Computed values

trigonal IrCuAl [P3m1]; PBEsol; volume per atom: 13.4 A^3/atom
cubic TaMoCo<sub>4</sub> [F-43m]; MACE-MPA-0 (machine-learned potential); volume per atom: 12.4 A^3/atom
monoclinic WReS<sub>2</sub>Se<sub>2</sub> [Pm]; r2SCAN+D3(BJ); volume per atom: 19.1 A^3/atom
rhombohedral TiMoN<sub>2</sub> [R-3m]; SevenNet-0 (machine-learned potential); volume per atom: 9.6 A^3/atom
SrF2 [Pmc21]; PBE; volume per atom: 17.8 A^3/atom [experiment: SrF2 (Fm-3m): volume 15.54 Å³/atom (diffraction)]
KAuC2N2 [R-3]; PBE; volume per atom: 24.1 A^3/atom [experiment: volume 22.41 Å³/atom (diffraction)]
CsCl-type ruthenium aluminide, -2.4% strain applied along the [110] axis; PET-MAD-S 1.6 (machine-learned potential); volume per atom: 13.1 A^3/atom [experiment: unstrained RuAl (Pm-3m): volume 13.39 Å³/atom (diffraction)]
La2NiO4 [I4/mmm], at 2 GPa; MACE-MPA-0 (machine-learned potential); volume per atom: 14.7 A^3/atom [experiment: La2NiO4 (I4/mmm) at ambient pressure: volume 13.61 Å³/atom (diffraction)]